[DFT (PBEsol)] Ce2TeH4 in R-3m, rhombohedral: transverse sound velocity vt of the polycrystalline aggregate = 2.576 km s⁻¹, elastic Debye temperature θD = 347.1 K
[DFT (PBEsol)] Ti2PtPd3 in Pmm2, orthorhombic (remark: without LO-TO splitting): top zone-centre optical mode = 239 cm-1
[GAM] LiRhIn2 in Fm-3m, cubic: lowest optical phonon frequency at Γ (imaginary shown as negative) = 148.3 cm-1
[DFT (PBEsol)] Cu3Au-type ScIr3: average DOS within approximately ±0.2 eV of the Fermi level = 1.025 states/eV per atom, avg. Fermi velocity vF = 4.074 10⁵ m/s, polarization-averaged intraband plasma energy = 6.650 eV, ρ0λ averaged over transport directions = 5.947 10⁻¹⁶ Ω m²
[PET-MAD-S 1.6+D3(BJ) (machine-learned potential)] Na2YScTe4 in P2/m: elastic Debye temperature θD = 226.5 K
[DFT (PBEsol)] SmOBr in P4/nmm, tetragonal: average DOS within approximately ±0.4 eV of the Fermi level = 2.244 states/eV per atom, spin polarization P close to the Fermi level = 100 %, maximum spin magnetic moment on a single atom = 4.975 μB
[DFT (r2SCAN)] LaNi3Cu2 in P6/mmm, +1.2% biaxial strain in the (0001) plane: lowest optical phonon frequency at Γ (imaginary shown as negative) = 52.54 cm-1
[DFT (LDA)] AgZnAlSe3 in Cm: effective mass of electrons = 0.09 m0
[DFT (PBEsol)] MgCdSi2Sb4 in I-4, tetragonal: volume per atom = 29.8 Å3/atom
[DFT (r2SCAN)] Cr3Si-type Nb3Sb: bulk modulus = 182 GPa
[DFT (PBEsol)] Cu4Ni in C2/m, monoclinic (remark: doubtful: it relaxed to a cell whose proportions differ from the given one's by over 8%): phonon-limited basal-plane resistivity at 300 K = 2.165 μΩ cm, e-ph resistivity at 300 K (I ∥ c) = 2.218 μΩ cm, EPC constant λ = 0.087, electron mean free path λ (300 K) = 36.19 nm [experimental value: Cu0.8Ni0.2 (alloy, Fm-3m): resistivity = 26 μΩ cm (295 K, as received)]
[DFT (LDA)] Li2O in Fm-3m, +3% uniaxial strain along [111]: volume per atom = 7.7 Å3/atom [experimental value: unstrained Li2O (Fm-3m): volume = 8.19 Å³/atom (diffraction)]
[rVV10] HfZrSnSe6 in R3, rhombohedral: volume per atom = 26.6 Å3/atom
[WC] RbMgCl3 in Pm-3m, +1% biaxial strain in the (110) plane: lowest optical phonon frequency at Γ (imaginary shown as negative) = 65.21 cm-1
[DFT (r2SCAN)] Au3Cu in I4/mmm, tetragonal, -1.2% isotropic strain within the (100) plane: lowest optical phonon frequency at Γ (imaginary shown as negative) = 75.80 cm-1
[r²SCAN+SOC] TiPtSSe3 in P3m1, on the lattice of ZrPtSSe3 (remark: doubtful: the gap is so narrow that the bands may be crossed or inverted): theoretical smallest valence-to-conduction band gap at the same k-point = 0.069 eV
[DFT (r2SCAN)] Hf2TiN2 in R-3m, +2.25% shear strain between [0001] and [1-100]: lowest optical phonon frequency at Γ (imaginary shown as negative) = 79.67 cm-1
[DFT (PBEsol)] RbPCl6 in C2/m, monoclinic (remark: without LO-TO splitting): top zone-centre optical mode = 449 cm-1
[DFT (LDA)] SrPbSe2 in R-3m, rhombohedral: hole effective mass (harmonic mean over directions) = 0.338 m0
[DFT (r2SCAN)] TaNb3Ru2 in Amm2: formation enthalpy = -0.25 eV per atom
[r²SCAN+SOC] Rb4CdP2 in R-3m: effective mass of electrons = 0.28 m0
[hybrid DFT (HSE06)] Sr2Sn4Sb3As in Cm: enthalpy of mixing ΔH_mix from the R-3m end members SrSn2Sb2 and SrSn2As2 = 8.467 meV/atom
[AM05] ScIn2AlN4 in P2/m (remark: doubtful: it includes the strain energy of another functional's geometry): formation enthalpy = -0.74 eV per atom
[DFT (PBEsol)] B2 PdAl, -1.2% isotropic strain within the (001) plane (remark: doubtful: the k-mesh, or the interpolation on it, may be too coarse): strain energy per atom = 0.769 meV/atom, avg. in-plane stress (+ = tension) = -1.272 GPa